Simulation summary

compound & symmetry & system & experimental value & method & result \\
\hline
SnPb$_{2}$GeTe$_{4}$ & Cm & temperature: 300 & - & DFT (r2SCAN) & κ$_{L}$ along the highest-κ direction at 300 K (r2SCAN, BTE) 0.87 W/mK; directionally averaged lattice thermal conductivity κ$_{l}$ at 300 K for a monoisotopic composition (Peierls–Boltzmann equation, r2SCAN) 0.70 W/mK; relative weight of four-phonon processes in the scattering of heat-conducting phonons at 300 K (r2SCAN Boltzmann transport) 14.4 %; Λ at κ$_{cum}$/κ$_{L}$ = 0.5 (r2SCAN phonon BTE, 300 K) 8.9 nm; κ$_{lat}$ along the a axis at 300 K from the phonon Boltzmann equation in r2SCAN 0.50 W/mK; phonon thermal conductivity along b at 300 K from r²SCAN Boltzmann transport calculations 0.87 W/mK \\
YV(BO3)2 & R-3 & temperature: 300 & - & hybrid DFT (HSE06) & proportion of heat-carrying phonon scattering due to 4-phonon interactions at 300 K (Peierls-Boltzmann equation, HSE06 hybrid functional) 3.8 %; phonon mean free path at which the normalized cumulative κ$_{L}$ reaches 0.5 (BTE with HSE06, T = 300 K) 42.5 nm \\
Li3Al4AsS6 & R3 & temperature: 300 & - & Boltzmann equation in PET-MAD, on a structure that the potential relaxed and DFT didn't & off-diagonal fraction κ$_{OD}$/κ$_{L}$ at 300 K (phonon Boltzmann transport, MLFF) 0.69 %; four-phonon scattering rate normalized to the total rate for heat-carrying phonons at 300 K (BTE with MLP force constants) 8.3 %; mean free path above which phonons carry half of the heat at 300 K (Boltzmann transport, machine-learned potential) 241.8 nm; lattice contribution to the a-axis thermal conductivity at 300 K (MLFF + BTE) 20.68 W/mK; κ$_{ph}$,b (300 K, MLIP + BTE) 20.68 W/mK; lattice thermal conductivity along the c axis at 300 K (BTE, MLIP) 19.25 W/mK \\
Li6VSe4Br3 & R3 & - & - & DFT (r2SCAN) & calculated band gap E$_{g}$ 1.89 eV \\
CdAg$_{2}$SiTe$_{3}$S & Cm & - & - & r2SCAN+rVV10 & magnetic moment per atom 0.00 μ_B/atom \\
KSbSe2 & C2/c & - & - & DFT (r2SCAN) & ρ 3.95 g/cm³; signed distance to the hull of all other phases (positive above) -22 meV per atom; E$_{coh}$ 2.94 eV per atom \\
K2AsP & P212121 & temperature: 300 & - & DFT (r2SCAN) & lattice thermal conductivity along [001] at 300 K obtained by solving the BTE with r2SCAN force constants 0.80 W/mK \\
WMgO$_{4}$ & C2/m & - & WMgO4 (P2/c): refractive index = 2.0478 (at 633 nm, middle principal value, prism coupler) & r2SCANh, of the electrons alone, at long wavelengths & birefringence Δn 0.019; n 1.727 \\
LiSiC & P$\bar{3}$m1 & - & - & DFT (r2SCAN) & magnetic moment per atom 0.00 μ_B/atom \\
Nb$_{2}$YLaO$_{2}$N$_{4}$ & Pmc2$_{1}$ & (210) facet & - & DFT (r2SCAN) & surface energy 1.35 J/m^2 \\
MoZr$_{4}$N$_{2}$ & I4/mmm & - & - & DFT (r2SCAN) & ρ 7.38 g/cm³; signed distance to the hull of all other phases (positive above) 66 meV per atom; E$_{coh}$ 6.54 eV per atom; density of states at the Fermi level 0.60 per eV per atom \\
Al$_{2}$Ba$_{3}$O$_{6}$ & Pnnm & temperature: 600 & - & Boltzmann equation in PET-MAD, on a structure that the potential relaxed and DFT didn't & MLIP-predicted mean relative line width of the phonon modes at 600 K from the Peierls-Boltzmann equation 15.70 % \\